Calculated properties

Ti2NbTaSi4 in Pmmm was studied in PET-OMat-S (machine-learned potential) (remark: without LO-TO splitting), where its highest phonon wavenumber at q = 0 (without LO–TO splitting) equals 384 cm^-1.
Within PBEsol, Cd2ZrSnO6 in P4/mmm (remark: doubtful) is found to have a DOS near EF (about ±0.2 eV) of 0.062 states/eV per atom.
Within PBE, Co3Pd2Ni2 in R3m is found to have an a of 2.616 Å, a length of lattice vector c of 43.86 Å, a ρ_calc of 9.719 g/cm^3, an average nearest-neighbor distance ⟨dNN⟩ of 2.529 Å, a minimum first-shell coordination distance d_min of Pd of 2.616 Å and a maximum distance from Pd to its first-shell neighbors of 2.666 Å.
cubic CaTiO3 in Pm-3m was studied in B3LYP, where its calculated direct band gap equals 4.227 eV. Measurements on CaTiO3 (orthorhombic perovskite, Pnma) find a smallest direct gap of 3.5 eV (Gamma-Gamma, approximate).
TiVGe4 in F222 (+1% uniaxial strain along [010]) was studied in LDA, where its DOS near EF (about ±0.2 eV) equals 0.469 states/eV per atom.
Within rigid-ion Morse (force field), MgSnO3 in R32 (+1.2% uniaxial strain along [11-20]) is found to have a strain energy of 0.988 meV per atom and a stress along the uniaxial loading direction (positive for tension) of 2.345 GPa.
BaPbTi2O6 in Amm2 (at 9 GPa) was studied in PBEsol, where its calculated direct band gap equals 2.053 eV.
rhombohedral GeSe in R3m was studied in PBEsol, where its V/N equals 22 Å3/atom. Experimentally, GeSe (Pnma) has a volume of 22.91 Å³/atom (diffraction).
Within WC, ThCr2Si2-type LaCo2Si2 in I4/mmm (remark: doubtful: it includes the strain energy of another functional's geometry) is found to have an E_form of -0.7 eV per atom.
Within vdW-DF-C09, BaAl2ZrO6 in P4/mmm is found to have a V/N of 11 Å3/atom.
Within PBE+U, Gd2Pd2Ge in Fdd2 is found to have a maximum atom-resolved spin moment of 7.020 μB.
Within CHGNet 0.3.0 (machine-learned potential), wurtzite AlAs (+1.5% uniaxial strain along [1-100]) (remark: without LO-TO splitting) is found to have a highest phonon wavenumber at q = 0 (without LO–TO splitting) of 221 cm^-1. When unstrained AlAs (zinc blende, F-43m) is measured, the highest zone-centre phonon is 363 cm⁻¹ (Raman).